Calculated properties

Au3Ca5 (space group I4/mcm, tetragonal) by DFT (PBE) -> average volume per atom 28.3 A^3/atom; vs experimental value: volume 27.83 Å³/atom (diffraction)
Na3YCl6 (space group R-3) by r²SCAN+rVV10 -> average volume per atom 25.7 A^3/atom; vs experimental value: Na3YCl6 (P21/c): volume 25.23 Å³/atom (293 K, diffraction)
Cd2Ti3 (space group P-3m1, trigonal) by r2SCAN meta-GGA -> average volume per atom 18.7 A^3/atom
Sc5CO4 (space group I4/m, tetragonal) by r2SCAN meta-GGA -> average volume per atom 11.3 A^3/atom
thallium cadmium chloride (space group Cmcm, orthorhombic) by r²SCAN+rVV10 -> average volume per atom 25.8 A^3/atom; vs experimental value: TlCdCl3 (Pnma): volume 26.44 Å³/atom (diffraction)
Ni2TbB5C (space group Imm2, orthorhombic) by r2SCAN meta-GGA -> average volume per atom 8.9 A^3/atom
LiVO4H2 (space group Fdd2, orthorhombic) by r2SCAN meta-GGA -> average volume per atom 9.3 A^3/atom
Ni2TbB6 (space group Immm, orthorhombic) by r2SCAN meta-GGA -> average volume per atom 9.0 A^3/atom
In4Ir4Sc (space group R-3m, rhombohedral) by r2SCAN meta-GGA -> average volume per atom 18.2 A^3/atom
wurtzite cadmium selenide (space group P63mc, hexagonal) by r2SCAN meta-GGA -> average volume per atom 28.9 A^3/atom; vs experimental value: volume 28.05 Å³/atom (diffraction)
Na3Mg2Al2F13 (space group Cm) by r2SCAN meta-GGA -> average volume per atom 12.5 A^3/atom
LuPdAg2 (space group P4/mmm) by DFT (PBEsol) -> average volume per atom 18.0 A^3/atom
TlTmTe2 (space group R-3m) by r²SCAN+rVV10 -> average volume per atom 33.2 A^3/atom
NiIr2Zn (space group I-4m2) by r2SCAN meta-GGA -> average volume per atom 13.1 A^3/atom
double perovskite barium magnesium tungstate by r2SCAN meta-GGA -> average volume per atom 13.3 A^3/atom; vs experimental value: volume 13.32 Å³/atom (diffraction)
AlSrLi3S4 (space group P21/m, monoclinic) by r²SCAN+rVV10 -> average volume per atom 21.3 A^3/atom
SnRu6Mo12Se24 (space group P-1) by r2SCAN meta-GGA -> average volume per atom 21.6 A^3/atom
scotlandite (lead sulfite) by r²SCAN+rVV10 -> average volume per atom 14.4 A^3/atom; vs experimental value: volume 14.77 Å³/atom (diffraction)
PbMgC2O6 (space group R-3, rhombohedral) by r2SCAN meta-GGA -> average volume per atom 11.6 A^3/atom
CdBr (space group I4/mmm) by r²SCAN+rVV10 -> average volume per atom 27.9 A^3/atom
HgBaI (space group R-3m, rhombohedral) by vdW-DF-cx -> average volume per atom 38.2 A^3/atom
Ni3NaO6 (space group Cm, monoclinic) by r²SCAN+U -> average volume per atom 11.5 A^3/atom
AgTe3 (space group Im-3m) by r²SCAN+rVV10 -> average volume per atom 28.1 A^3/atom; vs experimental value: AgTe3 (R3m): volume 28.44 Å³/atom (diffraction)
MgBiSbO6 (space group P42nm, tetragonal) by r2SCAN meta-GGA -> average volume per atom 12.0 A^3/atom
Al4YEu (space group F-43m, cubic) by r2SCAN meta-GGA -> average volume per atom 20.9 A^3/atom
Al2CdPoTe3 (space group P3m1, trigonal) by HSE06+D3 -> average volume per atom 30.7 A^3/atom
Rh3SrB2 (space group P6/mmm, hexagonal) by DFT (PBE) -> average volume per atom 13.7 A^3/atom
PbSr (space group Cmcm, orthorhombic) by DFT (PBE) -> average volume per atom 37.4 A^3/atom; vs experimental value: volume 35.66 Å³/atom (diffraction)
ordered Cs0.5Na0.5S (space group P63/mmc, hexagonal) by r²SCAN+rVV10 -> average volume per atom 30.8 A^3/atom
ThPbF8 (space group P-1, triclinic) by r²SCAN+rVV10 -> average volume per atom 13.7 A^3/atom
Y2O2ICl (space group P4mm, tetragonal) by r²SCAN+rVV10 -> average volume per atom 20.5 A^3/atom
LiYPtSb (space group F-43m) by r2SCAN meta-GGA -> average volume per atom 19.5 A^3/atom